Computed values

DFT (LDA) gives monoclinic GeSi5 [No. 12] an enthalpy of formation of 0.01 eV atom⁻¹.

DFT-PBEsol predicts that K5Cl4Br [R-3m] has an enthalpy of formation of -1.98 eV atom⁻¹.

DFT-PBE predicts that GeZr4O10 [I4/mmm] (remark: doubtful: it includes the strain energy of another functional's geometry) has an enthalpy of formation of -2.86 eV atom⁻¹.

PBE+D2 gives WC-type MoN [No. 187] an enthalpy of formation of -0.45 eV atom⁻¹. When MoN (phase not stated) is measured, the formation enthalpy is -17 kcal/mol.

DFT-PBE predicts that Y3Si2Br [P-3m1] (remark: doubtful: it includes the strain energy of another functional's geometry) has an enthalpy of formation of -0.98 eV atom⁻¹.

vdW-DF2 gives beta-N4Si3 (initial space group P63/m) an enthalpy of formation of -1.17 eV atom⁻¹. Experiment gives it a formation enthalpy of -828 kJ/mol (powder, 298.15 K, fluorine combustion calorimetry).

revTPSS predicts that tetragonal AlC2Hf [No. 123] (remark: doubtful: it includes the strain energy of another functional's geometry) has an enthalpy of formation of -0.20 eV atom⁻¹.

PBE+U gives triclinic BaCr2O6Y [No. 2] an enthalpy of formation of -2.84 eV atom⁻¹.

PBE+D3(BJ) gives rock-salt CsH [No. 225] an enthalpy of formation of -0.23 eV atom⁻¹. In experiments on it, the formation enthalpy is -13 kcal/mol.

SevenNet-0 (machine-learned potential) gives orthorhombic ordered Pt5Ga0.5Al0.5P [No. 47] an enthalpy of formation of -0.55 eV atom⁻¹.

rev-vdW-DF2 gives hexagonal SeTeW [No. 187] an enthalpy of formation of -0.27 eV atom⁻¹.

PET-OMat-S (machine-learned potential) gives orthorhombic Ca2CuGe [No. 38] an enthalpy of formation of -0.39 eV atom⁻¹.

revPBE gives CsCl-type RuTi an enthalpy of formation of -0.74 eV atom⁻¹. In the lab, it shows a formation enthalpy of -154 kJ/mol (by calorimetry).

DFT-r2SCAN predicts that trigonal BN2Sc [No. 156] has an enthalpy of formation of -0.88 eV atom⁻¹.

DFT-PBEsol predicts that rhombohedral ordered CuCl0.5I0.5 [No. 166] has an enthalpy of formation of -0.08 eV atom⁻¹.

DFT (LDA) gives rhombohedral AlCu6Ir [No. 166] an enthalpy of formation of 0.01 eV atom⁻¹.

TPSS predicts that hexagonal ordered Hf0.5Zr0.5N [No. 187] (remark: doubtful: it includes the strain energy of another functional's geometry) has an enthalpy of formation of -1.82 eV atom⁻¹.

DFT-r2SCAN gives tetragonal Ba2Te4Zr [No. 139] (remark: doubtful: it includes the strain energy of another functional's geometry) an enthalpy of formation of -1.55 eV atom⁻¹.

DFT-PBE predicts that rhombohedral CNVZr [No. 160] has an enthalpy of formation of -0.98 eV atom⁻¹.

DFT (LDA) predicts that hexagonal Mo2NbSe8W [No. 187] (remark: doubtful: it includes the strain energy of another functional's geometry) has an enthalpy of formation of -0.72 eV atom⁻¹.

DFT (LDA) predicts that SnZnSe2 [P4mm] (remark: doubtful: it includes the strain energy of another functional's geometry) has an enthalpy of formation of -0.19 eV atom⁻¹.

DFT-PBEsol predicts that ZnBa2Ca2Pd3O8 [P4/mmm] has an enthalpy of formation of -1.73 eV atom⁻¹.

PW91 predicts that MgW2 [Fd-3m] has an enthalpy of formation of 0.50 eV atom⁻¹.

PET-MAD-S 1.6 (machine-learned potential) predicts that In2GaSc3N6 [Cm] has an enthalpy of formation of -1.10 eV atom⁻¹.

DFT-PBEsol gives orthorhombic ordered GaP0.5As0.5 [No. 46] an enthalpy of formation of -0.35 eV atom⁻¹.

DFT-PBEsol predicts that monoclinic CdCu2O4Sn [No. 12] has an enthalpy of formation of -1.08 eV atom⁻¹.

DFT (LDA) predicts that orthorhombic ordered InP0.25As0.75 [No. 24] has an enthalpy of formation of -0.22 eV atom⁻¹.

DFT-PBE predicts that monoclinic As7Cu9La2Mn3 [No. 6] has an enthalpy of formation of -0.35 eV atom⁻¹.

DFT-PBE predicts that wurtzite InSb has an enthalpy of formation of -0.11 eV atom⁻¹. Measurements on InSb (F-43m) find a formation enthalpy of -30.5 kJ/mol.

PW91 gives tetragonal Ag2As3CsIn2 [No. 115] (remark: doubtful: it includes the strain energy of another functional's geometry) an enthalpy of formation of -0.16 eV atom⁻¹.

DFT-PBE gives HfSiGeO6 [P2] (remark: doubtful) an enthalpy of formation of -2.57 eV atom⁻¹.

PET-OMat-S (machine-learned potential) predicts that orthorhombic N3Nb2Ta [No. 38] has an enthalpy of formation of -1.17 eV atom⁻¹.